When tetragonal Zr$_{3}$Pd$_{4}$Sb$_{4}$ (I-42m, no. 121) is calculated with r2SCAN, the cell parameter a is 6.347 Å, the cell parameter along the c axis is 12.52 Å, the volumetric mass density is 7.814 g/cc and the average nearest-neighbor distance is 2.712 Å.
When monoclinic Cs$_{2}$PbZn$_{2}$Se$_{3}$S (Cm, no. 8) is calculated with HSE06 (remark: doubtful: two programs disagree under PBEsol), the cell parameter a is 16.36 Å.
We ran r2SCAN on orthorhombic YGaAl$_{2}$N$_{4}$ (Pmm2, no. 25) (+1.2% uniaxial strain along [010]) and found that its cell parameter a is 3.272 Å, its lattice constant b is 6.740 Å, its cell parameter along the c axis is 4.472 Å, its volumetric mass density is 4.522 g/cc, its average nearest-neighbor distance is 1.961 Å and its smallest first-neighbour distance of aluminum is 1.911 Å.
We ran HSE06 on rhombohedral Zn$_{5}$S$_{4}$Te (R3m, no. 160) and found that its cell parameter a is 3.937 Å, its cell parameter along the c axis is 48.36 Å, its volumetric mass density is 4.471 g/cc, its average nearest-neighbor distance is 2.372 Å, its smallest first-neighbour distance of sulfur is 2.326 Å and its distance from sulfur to the furthest atom in its first coordination sphere is 2.388 Å.
We ran r2SCAN on hexagonal pentacopper silicide (P-62m, no. 189) and found that its cell parameter a is 4.396 Å, its cell parameter along the c axis is 4.127 Å, its volumetric mass density is 8.314 g/cc and its average nearest-neighbor distance is 2.511 Å. Experiment gives Cu5Si (cubic, P4332) a density of 7.9 g/cm³.
We ran r2SCAN+D3(BJ) on trigonal ZrP$_{2}$O$_{6}$F$_{2}$ (P-3m1, no. 164) (+2% biaxial strain in the (0001) plane) and found that its cell parameter a is 5.569 Å, its volumetric mass density is 3.198 g/cc, its average nearest-neighbor distance is 1.572 Å, its smallest first-neighbour distance of oxygen is 1.513 Å and its distance from oxygen to the furthest atom in its first coordination sphere is 1.513 Å.
When trigonal BeZnSe$_{2}$ (P3m1, no. 156) (-1.5% uniaxial strain along [0001]) is calculated with r2SCAN, the cell parameter a is 3.833 Å, the cell parameter along the c axis is 6.229 Å, the volumetric mass density is 4.869 g/cc, the average nearest-neighbor distance is 2.285 Å, the smallest first-neighbour distance of selenium is 2.214 Å and the distance from selenium to the furthest atom in its first coordination sphere is 2.418 Å.
We ran HSE06 on trigonal MgCd$_{7}$SSe$_{7}$ (P3m1, no. 156) (-1.5% biaxial strain in the (0001) plane) and found that its cell parameter a is 4.245 Å, its cell parameter along the c axis is 28.43 Å, its volumetric mass density is 5.223 g/cc, its average nearest-neighbor distance is 2.608 Å, its smallest first-neighbour distance of selenium is 2.579 Å and its distance from selenium to the furthest atom in its first coordination sphere is 2.661 Å.
We ran r2SCAN on rhombohedral In$_{4}$GaAsSb$_{4}$ (R3m, no. 160) (at 3 GPa) and found that its cell parameter a is 4.431 Å, its cell parameter along the c axis is 54.40 Å, its volumetric mass density is 5.877 g/cc, its average nearest-neighbor distance is 2.677 Å, its smallest first-neighbour distance of arsenic is 2.604 Å and its distance from arsenic to the furthest atom in its first coordination sphere is 2.669 Å.
When tetragonal CdSiN$_{2}$ (I-42d, no. 122) (at 5 GPa) is calculated with r2SCAN, the cell parameter a is 4.769 Å, the cell parameter along the c axis is 8.072 Å, the volumetric mass density is 6.096 g/cc, the average nearest-neighbor distance is 1.866 Å, the smallest first-neighbour distance of nitrogen is 1.735 Å and the distance from nitrogen to the furthest atom in its first coordination sphere is 1.735 Å.
We ran r2SCAN on tetragonal ScPd$_{2}$Ga (P4/mmm, no. 123) and found that its cell parameter a is 3.289 Å, its cell parameter along the c axis is 5.977 Å, its volumetric mass density is 8.409 g/cc and its average nearest-neighbor distance is 2.741 Å.
We ran r2SCAN on tetragonal zircon bismuth vanadate (I4$_{1}$/amd, no. 141) and found that its cell parameter a is 7.304 Å, its cell parameter along the c axis is 6.441 Å, its volumetric mass density is 6.262 g/cc, its average nearest-neighbor distance is 1.825 Å and its mean interatomic distance between bismuth and its 8 nearest neighbouring atoms is 2.448 Å. Measurements on it find a = 7.3, c = 6.457 Å (powder) and a density of 6.25 g/cm³ (dreyerite, X-ray).
We ran r2SCAN on orthorhombic barium metasilicate (P2$_{1}$2$_{1}$2$_{1}$, no. 19) and found that its cell parameter a is 4.589 Å, its lattice constant b is 5.617 Å, its cell parameter along the c axis is 12.48 Å, its volumetric mass density is 4.408 g/cc and its average nearest-neighbor distance is 1.819 Å. In experiments on BaSiO3 (P212121), a = 4.585, b = 5.619, c = 12.45 Å (powder XRD, on the paper's own axes) and the density is 4.399 g/cm³ (orthorhombic, 298 K).
We ran r2SCAN+D3(BJ) on 1T-hafnium diselenide (P-3m1, no. 164) (-3.6% biaxial strain in the (0001) plane) and found that its cell parameter a is 3.616 Å, its cell parameter along the c axis is 6.298 Å, its volumetric mass density is 7.832 g/cc, its average nearest-neighbor distance is 2.638 Å, its smallest first-neighbour distance of selenium is 2.638 Å and its distance from selenium to the furthest atom in its first coordination sphere is 2.638 Å. Experiment gives unstrained HfSe2 (CdI2 type, P-3m1) a = 3.744 Å. Experiment gives unstrained HfSe2 (P-3m1) a density of 7.46 g/cm³.
We ran r2SCAN+D3(BJ) on trigonal ZrSSe (P3m1, no. 156) (at 3 GPa) and found that its cell parameter a is 3.677 Å, its cell parameter along the c axis is 5.747 Å, its volumetric mass density is 4.991 g/cc, its average nearest-neighbor distance is 2.585 Å, its smallest first-neighbour distance of sulfur is 2.542 Å and its distance from sulfur to the furthest atom in its first coordination sphere is 2.542 Å.
We ran r2SCAN on tetragonal Ni$_{8}$Sn (I4/mmm, no. 139) (+3% biaxial strain in the (001) plane) and found that its cell parameter a is 7.800 Å, its cell parameter along the c axis is 3.462 Å, its volumetric mass density is 9.277 g/cc, its average nearest-neighbor distance is 2.453 Å, its smallest first-neighbour distance of nickel is 2.408 Å and its distance from nickel to the furthest atom in its first coordination sphere is 2.716 Å.